We ran r²SCAN+U on K7Co7O16 (space group P-4) and found that its formation energy from the elements is -1.26 eV per atom.
When CoMo4S8 (space group P3m1) is calculated with GGA-PBEsol, the formation energy from the elements is -0.86 eV per atom.
When Bi2CuInO6 (space group P-1) is calculated with PET-MAD, harmonic, on a structure that the potential relaxed and DFT didn't, the MLIP-predicted lowest ω_opt(Γ) (< 0 if imaginary) is 68 1/cm, the highest Γ-point phonon frequency without LO-TO splitting (machine-learning potential) is 610 1/cm, the lowest cell-doubling zone-boundary phonon frequency (MLIP, imaginary modes shown as negative) is 43 1/cm, the largest imaginary phonon frequency from a machine-learning potential (given as negative, 0 if none) is 0 1/cm, the highest phonon wavenumber calculated with a machine-learning force field is 634 1/cm and the ⟨ωph⟩ (ML potential) is 284 1/cm.
We ran r²SCAN+D4 on W3Se2S12 (space group P1) and found that its magnetic moment is 0.00 μB per atom.
We ran HSE on BaSrCu2S3 (space group P2_12_12_1) and found that its formation energy from the elements is -1.45 eV per atom.
When the (102) surface of ThAgSbO (space group P4/nmm) is calculated with r²SCAN, the surface energy per unit area is 0.81 J m⁻².
When Co9Ge (space group R32) is calculated with r²SCAN, the volume per atom is 11.2 Å³ per atom.
When Ir2WO7 (space group Pmmm) is calculated with r²SCAN+rVV10, the density is 8.48 g/cc, the formation energy with respect to competing phases is 333 meV atom⁻¹, the cohesion energy is 5.55 eV per atom and the total density of states (TDOS) at EF is 0.29 per eV per atom.
As measured, Tm2S3 (cubic) has a band gap of 2.43 eV. When thulium(III) sulfide (space group Pnma) is calculated with GW (G₀W₀@r²SCAN) (remark: 4f levels left out), the calculated band-gap energy is 1.84 eV.
When YInN2 (space group Cmcm) is calculated with r²SCAN, the magnetic moment is 0.00 μB per atom.
When YMoAlC (space group Amm2) is calculated with r²SCAN, the volume per atom is 16.2 Å³ per atom.
When PON (space group Pnma) is calculated with r²SCAN, the magnetic moment is 0.00 μB per atom.
We ran GGA-PBEsol on iron digermanide (space group P4/mmm) (remark: the magnetic order is undecided) and found that its magnetic moment is 0.05 μB per atom.
We ran r²SCAN on Ga3O4 (space group R-3m) and found that its formation energy from the elements is -1.75 eV per atom.
We ran GGA-PBEsol on Ti5Cu8Zn3 (space group Pm-3m) and found that its formation energy from the elements is -0.11 eV per atom.
When Sc2Sn2O5 (space group R-3m) is calculated with r²SCAN+rVV10, the magnetic moment is 0.00 μB per atom.
When Cs2CoN (space group I4/mcm) is calculated with r²SCAN, the formation energy from the elements is 0.04 eV per atom.
When Ti3TcO8 (space group C222) is calculated with HSE, the calculated lowest direct bandgap is 2.41 eV.
When Ba2Fe6O11 (space group C2) is calculated with HSE, the calculated lowest direct bandgap is 4.17 eV, the density is 4.44 g/cc and the formation energy with respect to competing phases is 66 meV atom⁻¹.
When Mn2Os2O7 (space group I4122) is calculated with HSE, the calculated band-gap energy is 1.31 eV.
When Ga2RuO5 (space group C2/c) is calculated with r²SCAN, the max. atomic moment is 0.96 μB, the saturation magnetization is 0.00 T and the min(E_non-FM) − EFM is -176 meV per magnetic atom.
Measurements on ZrB2 (P6/mmm) find a bulk modulus of 240.1 GPa (single crystal, 300 K, rectangular parallelepiped resonance). When AlB2-type zirconium diboride is calculated with r²SCAN, the incompressibility is 243 GPa.
We ran r²SCAN on Ni6AlSi (space group P4/mmm) and found that its density is 7.92 g/cc, its formation energy with respect to competing phases is -1 meV atom⁻¹, its cohesion energy is 4.95 eV per atom and its total density of states (TDOS) at EF is 0.66 per eV per atom.
We ran r²SCAN on CoH (space group P63/mmc) and found that its formation energy from the elements is 0.12 eV per atom.